| Formula | Symmetry | Method | Result | experiment |
|---|---|---|---|---|
| In2GeHfO7 | Cm | MACE-MPA-0 (machine-learned potential) | lowest optical phonon at the zone centre (negative if imaginary) 78.83 cm⁻¹ | - |
| ilmenite-type silver antimonate | - | DFT (PBE) | lattice constant a 5.434 Å; lattice constant c 16.98 Å; density 6.371 g/cm³; mean distance to the nearest neighbour 2.104 Å | a = 5.327 Å (powder, X-ray diffraction) |